DFT results

## NpO$_2$ [Fm-3m, no. 225]
DFT-r2SCAN results
max. atomic moment: 2.69 μB
magnetization: 0.87 T
min(E$_{non}$-FM) − E$_{FM}$: 12 meV per magnetic atom

## Na$_3$Mg$_2$SbS$_6$ [C2/m, no. 12]
r2SCAN+rVV10 results
shear modulus of elasticity: 36 GPa
Young's modulus (Y): 87 GPa

## Li2CaGeSe4 [I-42m], (110) surface
DFT-r2SCAN results
E$_{surf}$: 0.40 J/m2

## CuMg$_2$V$_2$O$_8$ [P2$_1$/c, no. 14]
DFT-HSE06 results
calculated bandgap energy: 3.58 eV

## PtSnSi [R-3m, no. 166], element: Sn
r2SCAN+rVV10, calibrated results
δ$_{IS}$(¹¹⁹Sn): 2.31 mm/s

## half-Heusler LiCaAs [F-43m]
DFT-HSE06 results
calculated smallest valence-to-conduction band separation at the same k-point: 2.83 eV

## BaMg$_2$N$_2$ [P-3m1, no. 164]
DFT-HSE06 results
calculated smallest valence-to-conduction band separation at the same k-point: 2.28 eV

## GeAs$_4$Se$_8$ [F-43m, no. 216]
HSE06, with r2SCAN's spin-orbit correction results
calculated cell absorber E$_g$: 0.86 eV

## KCu$_2$VS$_4$ [Ama2, no. 40]
DFT-r2SCAN results
shear modulus of elasticity: 12 GPa
Young's modulus (Y): 32 GPa

## C40 TaSi2 [P6422], (0001) surface
DFT-r2SCAN results
vacuum work function: 4.21 eV
experiment: TaSi2 (P6222): work function = 4.71 eV (298 K)

## elpasolite K$_2$NaYF$_6$
DFT-r2SCAN results
calculated bandgap energy: 7.34 eV

## Zr$_2$NiAl$_3$ (11-20) [R-3m, no. 166]
DFT-r2SCAN results
vacuum work function: 4.17 eV

## sarcopside-type Ni$_3$(PO$_4$)$_2$
r2SCAN+DMFT at 600 K results
fraction of states at the poorer edge of the gap from a single magnetic species in dynamical mean-field theory: 52 %

## SrS$_3$ [Aea2, no. 41]
DFT-HSE06 results
average volume per atom: 25.4 Å3/atom

## GdTe2 [P4/nmm]
DFT-r2SCAN results
shear modulus of elasticity: 28 GPa
Young's modulus (Y): 72 GPa

## ordered SrSe$_{0.25}$S$_{0.75}$ [C2/m, no. 12]
DFT-r2SCAN results
theoretical density: 3.84 g/cc
energy relative to competing phases: 6 meV per atom
cohesive energy of the solid: 4.76 eV per atom

## Zr3GaO [Cmcm]
DFT-r2SCAN results
compression modulus: 152 GPa

## SiSe2 [P21/c]
DFT-HSE06 results
calculated smallest valence-to-conduction band separation at the same k-point: 3.25 eV
calculated electronic band gap E$_g$ with SOC included: 3.24 eV
experiment: SiSe2 (phase not stated): band gap = 2.4 eV

## Cu4Mo5O17 [P-1]
r2SCAN+U+rVV10 results
average volume per atom: 12.0 Å3/atom
experiment: volume = 12.15 Å³/atom (diffraction)

## NbVO$_4$ [Pbcn, no. 60]
DFT-r2SCAN results
remark: the magnetic order is undecided
max. atomic moment: 1.41 μB
magnetization: 0.00 T
min(E$_{non}$-FM) − E$_{FM}$: -1 meV per magnetic atom

## Zr$_4$AsTe$_5$ [C2/m, no. 12]
r2SCAN+rVV10 results
compression modulus: 58 GPa

## MgInF5 [C2/c]
the RPA on the volume (on r2SCAN's orbitals) results
equilibrium volume V$_0$ within the random phase approximation (RPA): 12.99 Å3/atom

## In$_2$Ga$_4$O$_9$ [P-1, no. 2]
DFT-r2SCAN results
theoretical density: 6.17 g/cc
energy relative to competing phases: 15 meV per atom
cohesive energy of the solid: 4.78 eV per atom

## AgGe [I4/mmm]
DFT-r2SCAN results
average volume per atom: 24.6 Å3/atom

## Pd$_3$B [Pnma, no. 62]
anisotropic Eliashberg theory in r2SCAN results
anisotropic Migdal–Eliashberg critical temperature T$_c$ calculated with r²SCAN: 0.0 K

## Y2Ni7 [R-3m]
DFT-r2SCAN results
theoretical density: 7.86 g/cc
energy relative to competing phases: -2 meV per atom
cohesive energy of the solid: 4.87 eV per atom
N(E$_F$): 0.76 per eV per atom

## Ta$_5$Ge$_3$ [I4/mcm, no. 140]
the RPA on formation and cohesion (on r2SCAN's orbitals) results
energy of formation from the elements within the RPA: -0.41 eV per atom
cohesive energy in the random-phase approximation: 6.91 eV per atom

## CuAl$_3$P$_2$Se$_2$ [P-4m2, no. 115]
DFT-r2SCAN results
shear modulus of elasticity: 39 GPa
Young's modulus (Y): 102 GPa

## MgAl$_2$SiN$_4$ [I-42m, no. 121]
r2SCANh results
magnetization M: 0.00 Bohr magnetons per atom

## CuCrZrSe$_4$ [Imma, no. 74]
DFT-r2SCAN results
E$_f$: -1.02 eV per atom

## SrWN$_3$ [P2$_1$/c, no. 14]
DFT-r2SCAN results
magnetization M: 0.00 Bohr magnetons per atom

## Ti3NbAl2 [P-3m1], (10-13) surface
DFT-PBEsol results
vacuum work function: 4.06 eV